Benchmark for CdI2-type CaI2 (P-3m1)

Lattice constant a. Calculations give 4.517 Å with HSE06+D3. Experiment gives 4.48 Å (diffraction).

Lattice constant c. Calculations give 7.162 Å with HSE06+D3. In the lab it is 6.974 Å, 6.96 Å (CdI2 type), 6.97 Å (CdI2 type (C6)) and 6.976 Å (CdI2 type).

Formation energy. Calculations give -1.866 eV/atom with r2SCAN. In the lab it is -533.5 kJ/mol, or -1.843 eV/atom (formation enthalpy, single crystal, 298 K).

Band gap. Calculations give 6.52 eV with evGW0@r2SCAN, 3.99 eV with r2SCAN+D3(BJ)-ATM, 3.14 eV with LDA+SOC, 4.15 eV with r2SCAN, 5.92 eV with GW (G₀W₀@PBEsol), 3.92 eV with r2SCAN-L, 5.08 eV with HSE12, 5.88 eV with DD-RSH-CAM, 3.21 eV with LDA, 3.23 eV with rVV10, 4.08 eV with r2SCAN+rVV10, 4.74 eV with HSE06+D3, 3.97 eV with r2SCAN+D3(BJ) and 4.68 eV with MGGAC. Measurements give 6.0 eV.

Density. Calculations give 3.81 g/cm³ with r2SCAN and 3.854 g/cm³ with HSE06+D3. Experiment gives 3956 kg/m³, or 3.956 g/cm³ (298 K) and 3.96 g/cm³ (288 to 298 K).

Cohesive energy. Calculations give 3.4 eV/atom with r2SCAN. Measurements give 221.3 kcal/mol, or 3.199 eV per atom, 3.18 eV per atom (heats of formation), 227.5 kcal/mol, or 3.288 eV per atom (298 K) and 224.7 kcal/mol, or 3.248 eV per atom.